First-principles data

* Hf2TiCrN4 (Pmm2), +1.6% biaxial strain in the (100) plane, other dimensions held: HSE06 hybrid DFT calculated E_gap 0.00 eV
* N (C2/c), pressurized to 2 GPa: GLLB-SC calculated E_gap 10.77 eV; vs observed: N2 (Pa-3): optical gap 8.5 eV (film, 6 K, VUV absorption)
* Ge5SSe3Te (R3m), R3m configuration, 14% heteroatomic pairs: DFT (PBEsol) calculated E_gap 0.24 eV
* Hf3PtS8 (P-3m1), on the lattice of Hf3PtSe8: HSE06+D3(BJ) calculated E_gap 1.90 eV
* Eu3SnZnTe5 (R3m): vdW-DF2 calculated E_gap 0.00 eV
* TiNb3CN3 (R3m), (10-10) in-plane biaxial strain of -3%: r2SCAN meta-GGA calculated E_gap 0.00 eV
* Cs2TcFCl5 (I4mm): r²SCAN+SOC calculated E_gap 0.00 eV
* Ca3Au2Zn2Sb4 (P-3m1): HSE03 calculated E_gap 0.00 eV
* L12 VRh3, (111) in-plane biaxial strain of +0.8%: TPSS calculated E_gap 0.00 eV
* K2CeAg2S4 (C2/m), -4.5% uniaxial strain along [001]: HSE06 hybrid DFT (remark: doubtful: the pseudopotential, basis or grid may have caused an error) calculated E_gap 1.36 eV
* LaYAl2O6 (Imm2): HSE06 hybrid DFT calculated E_gap 5.70 eV
* Cs2YScSe4 (P-3m1): HSE06 hybrid DFT calculated E_gap 2.52 eV
* In4GaN5 (I-4), (001) in-plane biaxial strain of +2.4%: DFT (PBEsol) calculated E_gap 0.00 eV; vs observed: Ga0.2In0.8N (alloy, P63mc): band gap 0.98 eV (film, 10 K, photoluminescence)
* AgTiSnS4 (Imma), +2% axial strain in the [001] direction: HSE06 hybrid DFT calculated E_gap 0.00 eV
* Ca4SnSiO8 (Cmmm): B3LYP calculated E_gap 5.74 eV
* TiSn3O8 (Immm), (001) in-plane biaxial strain of +2%: DFT (PBEsol) calculated E_gap 1.52 eV